Calculated properties

GGA-PBE predicts that Mg4SnGeSi2N8 (P1) (+2.25% uniaxial strain along [100]) has a lattice parameter a of 5.281 angstrom, a length of lattice vector b of 5.525 angstrom, a c of 6.625 angstrom, a ρ of 3.924 g/cm³, an average distance from each atom to its closest neighbor of 1.883 angstrom and a shortest Sn–neighbor distance in the first coordination shell of 2.038 angstrom.
AM05 gives monoclinic CdCrMnO4 (C2/c, monoclinic) (+5.4% shear strain between [100] and [010]) a computed direct gap E_g,dir of 0.416 eV.
r²SCAN predicts that rhombohedral Lu4Ti3O12 (R-3, rhombohedral) (-3% biaxial strain in the (0001) plane) has an elastic strain energy of 28.06 meV/atom and an avg. in-plane stress (+ = tension) of -13.42 GPa.
GGA-PBEsol predicts that tetragonal aluminum orthophosphate (AlPO4) (I-4, tetragonal) has a ρ of 2.138 g/cm³, an average distance from each atom to its closest neighbor of 1.568 angstrom, a lattice parameter a of 5.054 angstrom, a c of 7.418 angstrom and a minimum nearest-neighbour distance for Al of 1.743 angstrom. Measurements on AlPO4 (berlinite (trigonal), P3121) find a density of 2.62 g/cm³ (from lattice parameters).
GGA-PBE predicts that Ni3Cu3Sn2 (Pm) has a lattice parameter a of 4.678 angstrom, a length of lattice vector b of 4.317 angstrom, a c of 5.418 angstrom, a ρ of 9.169 g/cm³, an average distance from each atom to its closest neighbor of 2.602 angstrom and a lattice parameter β (conventional cell) of 90.06 deg.
PET-OMat-S (machine-learned potential) predicts that orthorhombic FeCuBC (Amm2, orthorhombic) (remark: not the ground state; without LO-TO splitting) has a highest Γ-point phonon frequency of 982 cm^-1.
GGA-PBEsol predicts that hexagonal rhenium diboride (remark: doubtful: it includes the strain energy of another functional's geometry) has an E_form of -0.46 eV/atom.
PET-OMat-S (machine-learned potential) gives SnWO5 (Pmn21) (-2.4% uniaxial strain along [001]) an atomic volume of 14.4 Å^3/atom.
GGA-PBE gives trigonal InBSb2 (P3m1, trigonal) a polycrystalline shear wave velocity of 1.930 km s⁻¹ and a Debye temperature from elastic constants of 214.4 K.
MS2 predicts that trigonal ScInGaN3 (P3m1, trigonal) (remark: doubtful) has a hole conductivity effective mass (directional harmonic mean) of 0.664 mₑ.
HSE06@PBE gives cubic disodium telluride (Na2Te) (Fm-3m, cubic) a computed direct gap E_g,dir of 2.791 eV.
GGA-PBE gives hexagonal Mn6Ga5Si2 (P-62m, hexagonal) a magnetic moment per atom of 1.11 μB/atom.
MS2 gives hcp caesium an atomic volume of 120.7 Å^3/atom. When Cs (Im-3m) is measured, the volume is 110.45 Å³/atom (5 K, diffraction).
GGA-PBE gives tetragonal cerium(III) oxychloride (CeOCl) (P4/nmm, tetragonal) an atomic volume of 19.1 Å^3/atom. Experiment gives it a volume of 19.08 Å³/atom (diffraction).
GGA-PBEsol predicts that fluorite calcium difluoride (-1% biaxial strain in the (001) plane) has a lowest Γ-point phonon frequency excluding acoustic modes (imaginary reported as negative) of 263.5 cm^-1 and a direction-averaged optical dielectric constant of 2.323. Measurements on unstrained CaF2 (fluorite, Fm-3m) find an electronic permittivity of 2.047 (80 K).
r²SCAN predicts that TaN (P63mc) (remark: doubtful) has a mean magnitude of the group velocity on the Fermi surface of 2.591 10⁵ m/s.